monoclinic SnGe₂STe₂ (010) surface in Cm, film 4.2 angstroms in thickness by HSE06@PBE → computed direct band gap 1.591 eV
tetragonal Sc₃In₂N₅ (110) surface in I4/mmm, film 9.2 angstroms in thickness by GGA-PBE → computed direct band gap 0.674 eV
orthorhombic In₂GaAl₂Sb₅ in Imm2 by GGA-PBEsol (remark: doubtful: the gap is so narrow that the bands may be crossed or inverted) → computed direct band gap 0.113 eV
α-cristobalite SiO₂ (100) surface in P4₁2₁2, film 7.5 angstroms in thickness by HSE → computed direct band gap 7.580 eV; vs experiment: bulk SiO2 (P42/mnm): optical gap = 8.75 eV (single crystal, 290 K, optical absorption threshold)
orthorhombic WMoO₆ in Amm2 by GGA-PBE (remark: doubtful: the gap is so narrow that the bands may be crossed or inverted) → computed direct band gap 0.883 eV
CaZrS3 in Pnma by HSE06@PBE → computed direct band gap 1.478 eV
gamma-GaSe, sheet, 1-layer by HSE06@PBE → computed direct band gap 2.943 eV; vs experiment: GaSe (R3m): band gap = 3.0 eV (film, doped, 2 layers, 77 K, Scanning tunnelling spectroscopy)
trigonal AlBN₂ (112̄0) surface in P3m1, film 8.6 angstroms in thickness by HSE06@PBE → computed direct band gap 3.916 eV
Sc₂In₃AlN₆, (010) film, around 10 Å in thickness, indices relative to the ordered structure's axes by rSCAN → computed direct band gap 0.640 eV
hexagonal InS in P6₃/mmc, sheet, 1-layer by PBE0@PBE → computed direct band gap 3.502 eV; vs experiment: bulk InS (β, orthorhombic): smallest direct gap = 2.58 eV
Sc₂SnO₅, (001) film, approximately 10 Å thick, indexed in the ordered unit cell, with Se on the outermost O sites by GGA-PBE (remark: doubtful: the gap is so narrow that the bands may be crossed or inverted) → computed direct band gap 0.049 eV
beta-Ga₂O₃ (001) surface, film 11.2 angstroms in thickness by rev-vdW-DF2 → computed direct band gap 1.289 eV; vs experiment: bulk Ga2O3 (β, C2/m): smallest direct gap = 4.9 eV (ARPES)
tetragonal CsKF₂ (110) surface in P4/mmm, film 11.4 angstroms in thickness by HSE06@PBE → computed direct band gap 6.246 eV
PbSb2O6-type CaSb₂O₆ (112̄0) surface in P3̄1m, film 10.5 angstroms in thickness by HSE06@PBE → computed direct band gap 3.566 eV
trigonal CdHgTe₂ (112̄0) surface in P3m1, film 6.9 angstroms in thickness by LAK → computed direct band gap 1.660 eV
monoclinic Sb₂SeTe₂ in Pm, sheet, 2-layer by PBE+D3(BJ) → computed direct band gap 0.424 eV; vs experiment: bulk Sb2SeTe2 (R-3m): band gap = 0.34 eV (296 K, optical transmission)